First-principles data

According to r²SCAN+D3(BJ), 1T-niobium(IV) telluride (uniaxial ε_[112̄0] = +2.25%, ε⊥ = 0) has a calculated band gap Eg of 0.0 eV. Measurements on unstrained NbTe2 (C2/m) find a band gap of 0 eV (a metal, no gap).
At the r²SCAN level, BaMnAs (space group P4/nmm) (on the lattice of BaMnP) (remark: doubtful; without LO-TO splitting) shows a highest-frequency Γ mode without LO–TO splitting of 280 cm^-1.
According to r²SCAN, Sc₂CuO₄ (space group P4/ncc) (remark: not the ground state) has a lowest zone-center optical phonon frequency (negative if imaginary) of 135.6 cm^-1.
According to BEEF-vdW, CaSnSe2 (space group R-3m) has a ΔEf of -1.2 eV/atom.
According to LDA, Ti3PdAg2 (space group P4/mmm) has a net magnetic moment μ of 0.0 μB per atom.
At the PET-OMat-S (machine-learned potential) level, Ti4PtLi (space group P4/mmm) (-2.4% biaxial strain in the (110) plane, other dimensions held) (remark: without LO-TO splitting) shows a highest-frequency Γ mode without LO–TO splitting of 415 cm^-1.
According to PET-OMAD-S+D3(BJ) (machine-learned potential), ordered AlP₀.₂As₀.₈ (space group R3m) has a V/N of 22 Å³ per atom.
According to r²SCAN, SrNiSnN (space group P4/nmm) (remark: doubtful) has a N(E) within ~0.2 eV of EF of 0.252 states/eV per atom.